DFT results

Stillinger-Weber (force field) predicts that ordered ZnS0.25Se0.75 in No. 6 has a volume of 22 Å^3/atom. MACE-MPA-0 (machine-learned potential) gives Ni2BaAsSb in No. 107 (under uniaxial strain of +4.5% in the [001] direction) a volume of 22 Å^3/atom. DFT-PBEsol predicts that Cs4RhAgC4 in P-3m1 has a volume of 29 Å^3/atom. PBE+U predicts that InMn2NaSe4 in No. 121 has a volume of 29 Å^3/atom. PW91 gives PbAl2SrO6 in No. 123 (at 8 GPa) a volume of 11 Å^3/atom. r2SCAN+rVV10 predicts that Al3Co in No. 123 (+0.8% isotropic strain within the (001) plane) has a volume of 14 Å^3/atom. DFT-PBEsol predicts that rock-salt GeS in Fm-3m has a volume of 19 Å^3/atom. Experimentally, GeS (Pnma) has a volume of 20.48 Å³/atom (diffraction). DFT-PBE predicts that ZrSiO4 in No. 3 has a volume of 19 Å^3/atom. In the lab, ZrSiO4 (I41/amd) shows a volume of 10.86 Å³/atom (diffraction). DFT-PBE gives CsO in No. 71 (at 1 GPa) a volume of 26 Å^3/atom. When CsO (Immm) at ambient pressure is measured, the volume is 26.11 Å³/atom (diffraction). DFT-PBE predicts that CsMgBr3 in P63/mmc has a volume of 36 Å^3/atom. DFT-PBEsol gives MoNbTaSi6 in No. 3 a volume of 14 Å^3/atom. DFT-r2SCAN gives Nb6BC3 in No. 38 a volume of 12 Å^3/atom. PET-OMat-S (machine-learned potential) predicts that V2O5 in No. 139 has a volume of 16 Å^3/atom. Experimentally, V2O5 (Pmmn) has a volume of 12.80 Å³/atom (292 K, diffraction). PBE+U gives CoSr2SbO6 in No. 12 a volume of 13 Å^3/atom. GFN1-xTB (tight binding) gives β-Si3N4 (under uniaxial strain of +1% in the [0001] direction) a volume of 11 Å^3/atom. When unstrained Si3N4 (P63/m) is measured, the volume is 10.39 Å³/atom (150 K, diffraction). DFT-PBEsol predicts that Cu2CdO3 in No. 156 (+0.8% isotropic strain within the (0001) plane) has a volume of 13 Å^3/atom.